LiAuH2 (#166), ε = +3% along [0001], all other strain components zero by B1WC → computed min. direct gap 1.337 eV
Na2SnTeO6 (#146), -1% [0001] uniaxial strain by r²SCAN → computed min. direct gap 3.464 eV
NaScTe2 (#194) by HSE → computed min. direct gap 2.133 eV
Mg4SSe2Te (#115) by MN12-SX → computed min. direct gap 3.021 eV
Ba2SrO3 (#71), -1.5% [010] uniaxial strain by GGA-PBEsol → computed min. direct gap 1.868 eV
LaHS2 (#11), ε = -3% along [100], all other strain components zero by HSE → computed min. direct gap 3.354 eV, energy relative to the unstrained structure 5.690 meV/atom, uniaxial stress (tension positive) -2.790 GPa
GeSi2 (#74), biaxial ε∥ = -3%, (001) plane by HLE17 → computed min. direct gap 1.757 eV
strontium orthogermanate (#70) by HSE → computed min. direct gap 5.350 eV
scheelite SrWO4 (I41/a), -0.8% uniaxial strain along [110] by SCAN0 → computed min. direct gap 7.100 eV
SnGe2SiO8 (#65) by r2SCAN0 → computed min. direct gap 5.076 eV
MgHgSn2P4 (I-4), +1.6% uniaxial strain along [001] by HSE → computed min. direct gap 1.282 eV, energy relative to the unstrained structure 1.115 meV/atom, uniaxial stress (tension positive) 0.906 GPa
K2Li4LaAcAs4 (#12), biaxial ε∥ = -0.5%, (001) plane by TASK → computed min. direct gap 1.924 eV
Ca2Al2S5 (#46) by HSE → computed min. direct gap 2.203 eV, isotropic shear modulus μ (Hill approximation) 28.68 GPa, Hill Young's modulus EH 75.34 GPa, Voigt-Reuss-Hill Poisson ratio ν_VRH 0.313, longitudinal sound speed in the polycrystalline material 6.407 km s⁻¹, polycrystalline transverse sound velocity 3.340 km s⁻¹
Li2InGaO4 (#82), pressure: 3 GPa by HSE → computed min. direct gap 3.996 eV
Ba2In2O5 (Ima2), +2% biaxial strain in the (001) plane by HSE → computed min. direct gap 2.057 eV; vs measured: Ba2In2O5 (Ima2): optical gap 2.94 eV (at an unstated temperature, by diffuse reflectance spectroscopy, on a polycrystal)
Ba3TiSe5 (#140) by r²SCAN → computed min. direct gap 1.349 eV